{"compound": "InScLa2O6", "space_group": "P2_1/c", "system": "(010) surface plane, d_slab = 8.8 Å", "method": "r²SCAN+rVV10", "ionization potential (IP) [eV]": 5.95}
{"compound": "Nb2O5 (niobium pentoxide)", "space_group": "P2_1/m", "system": "two-dimensional structure, 2-layer", "method": "PBE", "ionization potential (IP) [eV]": 9.28, "observed": "Nb2O5 (phase not stated): ionisation energy = 7.79 eV"}
{"compound": "BAlAsBi", "space_group": "R3m", "system": "(11-20) surface plane, d_slab = 5.9 Å", "method": "PBEsol", "ionization potential (IP) [eV]": 4.48}
{"compound": "thortveitite (scandium disilicate)", "system": "(110) surface plane, d_slab = 10.1 Å", "method": "WC", "ionization potential (IP) [eV]": 7.13}
{"compound": "4H-cadmium iodide", "system": "two-dimensional structure, 2-layer", "method": "HSE06@PBE", "ionization potential (IP) [eV]": 6.86}
{"compound": "antifluorite rubidium selenide", "space_group": "Fm-3m", "system": "(110) surface plane, d_slab = 5.7 Å", "method": "r2SCAN", "ionization potential (IP) [eV]": 3.24}
{"compound": "GaCu2BSe4", "space_group": "I-4", "system": "(100) surface plane, d_slab = 10.8 Å", "method": "LDA", "ionization potential (IP) [eV]": 5.51}
{"compound": "zinc-blende ZnTe", "system": "(110) surface plane, d_slab = 15.0 Å", "method": "PBEsol", "ionization potential (IP) [eV]": 5.13, "observed": "ionisation energy = 5.76 eV ((110) face)"}
{"compound": "beta-gallium selenide", "space_group": "P6_3/mmc", "system": "two-dimensional structure, 3-layer", "method": "PBE0@PBE", "ionization potential (IP) [eV]": 6.01, "observed": "GaSe (P-6m2): ionisation energy = 5.4 eV (ultraviolet photoemission in ultrahigh vacuum)"}
{"compound": "beta-silicon nitride", "space_group": "P6_3/m", "system": "(0001) surface plane, d_slab = 4.4 Å", "method": "HSE06@PBE", "ionization potential (IP) [eV]": 6.75}
{"compound": "delafossite copper indium oxide", "space_group": "R-3m", "system": "(11-20) surface plane, d_slab = 6.7 Å", "method": "HSE06+D3(BJ)", "ionization potential (IP) [eV]": 5.40}
{"compound": "O'3-NaNiO2", "space_group": "C2/m", "system": "(100) surface, 5.0 Å film", "method": "HSE03", "remark": "doubtful: this k-mesh is coarse for a metal", "ionization potential (IP) [eV]": 6.90}
{"compound": "Al4N3P", "space_group": "P3m1", "system": "(11-20) surface plane, d_slab = 6.5 Å", "method": "PBEsol", "ionization potential (IP) [eV]": 4.91}
{"compound": "ordered MgS0.75Te0.25", "space_group": "P3m1", "system": "(11-20) surface plane, d_slab = 10.4 Å", "method": "PBEsol", "ionization potential (IP) [eV]": 5.54}
{"compound": "B2 rubidium iodide", "system": "(110) surface plane, d_slab = 12.3 Å", "method": "PBEsol", "ionization potential (IP) [eV]": 4.97, "observed": "RbI (Fm-3m): ionisation energy = 7.12 eV (photoelectric threshold)"}
{"compound": "HfSSe", "space_group": "P-3m1", "system": "two-dimensional structure, 2-layer", "method": "PBEsol", "ionization potential (IP) [eV]": 5.86}
{"compound": "PbFCl-type PbFI", "system": "two-dimensional structure, layer number N = 1", "method": "HSE06@PBE", "ionization potential (IP) [eV]": 7.12}
{"compound": "CuPt-ordered GaP0.5As0.5", "system": "(11-20) surface plane, d_slab = 4.0 Å", "method": "PBEsol", "ionization potential (IP) [eV]": 5.01}
{"compound": "Ge2BiSbTe5", "space_group": "Cm", "system": "(010) surface plane, d_slab = 6.2 Å", "method": "PBE", "ionization potential (IP) [eV]": 4.58}
{"compound": "YScAlN3", "space_group": "C2/m", "system": "(100) surface, 14.4 Å film", "method": "PBE", "ionization potential (IP) [eV]": 3.29}
{"compound": "Cd5S3SeTe", "space_group": "R3m", "system": "(11-20) surface, 6.4 Å film", "method": "PBE+D3(BJ)", "ionization potential (IP) [eV]": 5.61}
{"compound": "β-potassium bismuth sulfide", "system": "(11-20) surface plane, d_slab = 10.2 Å", "method": "RPBE", "ionization potential (IP) [eV]": 4.15}
{"compound": "InKS2", "space_group": "I-42d", "system": "(110) surface plane, d_slab = 10.1 Å", "method": "HSE06@PBE", "ionization potential (IP) [eV]": 6.05}
{"compound": "Sn4PbSe5", "space_group": "I4/mmm", "system": "(100) surface plane, d_slab = 8.6 Å", "method": "PBE", "ionization potential (IP) [eV]": 4.58}
{"compound": "MgCaTe2", "space_group": "P3m1", "system": "(11-20) surface plane, d_slab = 11.8 Å", "method": "LAK", "ionization potential (IP) [eV]": 5.52}
{"compound": "β-Mn2V2O7", "space_group": "C2/m", "system": "(110) surface, 5.1 Å film", "method": "PBE", "ionization potential (IP) [eV]": 6.01, "observed": "Mn2V2O7 (phase not stated): ionisation energy = 5.5 eV (film, UPS)"}
{"compound": "Cd3F2Br4", "space_group": "I4/mmm", "system": "(100) surface plane, d_slab = 16.2 Å", "method": "PBE+D4", "ionization potential (IP) [eV]": 7.25}
{"compound": "ordered InP0.8Sb0.2", "space_group": "R3m", "system": "(11-20) surface plane, d_slab = 6.4 Å", "method": "PBEsol", "ionization potential (IP) [eV]": 5.08}
{"compound": "ordered GaTe0.5S0.5", "system": "two-dimensional structure", "method": "LDA", "remark": "doubtful", "ionization potential (IP) [eV]": 5.34}
{"compound": "Al2CS", "space_group": "R-3m", "system": "(11-20) surface, 6.4 Å film", "method": "PBE", "ionization potential (IP) [eV]": 4.71}
{"compound": "AlInCdO4", "space_group": "R3m", "system": "(11-20) surface plane, d_slab = 6.7 Å", "method": "PBE", "ionization potential (IP) [eV]": 6.05}
{"compound": "ceria (CeO2)", "space_group": "Fm-3m", "system": "(111) surface, 9.3 Å film", "method": "PBEsol", "ionization potential (IP) [eV]": 6.32, "observed": "CeO2 (Fm-3m): ionisation energy = 7.7 eV (film, (111) face, photoelectron spectroscopy)"}